{"formula": "LaIrSb", "sg": "P31m", "case": "neutral Ir vacancy (next to 6 La and 3 Sb), 27-atom cell", "xc": "OFR2", "DOS near E_F (about ±0.4 eV) [states/eV per atom]": 0.496}
{"formula": "indium gallium aluminum antimonide In3Ga2Al2Sb7", "sg": "No. 8", "case": "neutral antimony vacancy (V(Sb)) (site 5 of 7), pure-element reservoirs, 42-atom supercell", "xc": "PET-OMat-S (machine-learned potential)", "E_f [eV]": 2.01}
{"formula": "ZrTiAg intermetallic", "sg": "No. 129", "xc": "DFT (PBEsol)", "remark": "without LO-TO splitting", "ω_max(Γ) [cm⁻¹]": 273}
{"formula": "kagome-staircase nickel orthovanadate", "case": "vanadium-site titanium (Ti(V)), 1 in every 4 substituted", "xc": "hybrid DFT (HSE06)", "computed largest spacing between adjacent energy levels near the Fermi level [eV]": 2.171, "computed energy of the lowest unoccupied state relative to the highest occupied state [eV]": 0.321, "total magnetization of the cell [μ_B]": 11, "largest local magnetic moment (spin contribution) [μ_B]": 1.713, "experimental value": "undoped Ni3V2O8 (Kagome staircase, Cmce): band gap 2.29 eV (single crystal, 300 K, optical absorption)"}